DFT results

Crystal & Symmetry & System & Method & Remark & Atomic volume [Å^3/atom] & experiment \\
\hline
Pt2Pd2Fe5 & C2/m & - & DFT (PBEsol) & - & 13.1 & - \\
GaRuCl6 & R-3 & - & r2SCAN meta-GGA & - & 20.8 & - \\
NiNbTa & P4/nmm & - & r2SCAN meta-GGA & - & 15.5 & - \\
Mo2Hf2C3 & R-3m & - & DFT (PBEsol) & - & 12.4 & - \\
GaSc3 & Pm-3m & - & SevenNet-0 (machine-learned potential) & - & 21.3 & - \\
C10H7I2NO3S & P-1 & - & SevenNet-0+D3(BJ) (machine-learned potential) & doubtful: it relaxed to a cell whose proportions differ from the given one's by over 8% & 12.8 & - \\
MnSeO4 & Cmcm & - & r2SCAN meta-GGA & - & 13.1 & MnSeO4 (Pnma): volume 13.39 Å³/atom (diffraction) \\
Al2GaInCu4S8 & Amm2 & under uniaxial strain of +1% in the [100] direction & r2SCAN meta-GGA & - & 19.1 & - \\
CsCl-type InTe & - & external pressure of 6 GPa & PET-OMAD-S (machine-learned potential) & - & 24.5 & InTe (Fm-3m) at ambient pressure: volume 29.22 Å³/atom (diffraction) \\
Cr3Si-type PtMo3 & - & under biaxial strain of +1% in the (001) plane & r2SCAN meta-GGA & - & 15.7 & unstrained PtMo3 (Pm-3n): volume 15.50 Å³/atom (diffraction) \\
Co3Mo & Pmmn & - & SevenNet-0 (machine-learned potential) & - & 11.6 & Co3Mo (P63/mmc): volume 11.69 Å³/atom (diffraction) \\
Ni7V & Fm-3m & - & MACE-MPA-0 (machine-learned potential) & - & 11.1 & - \\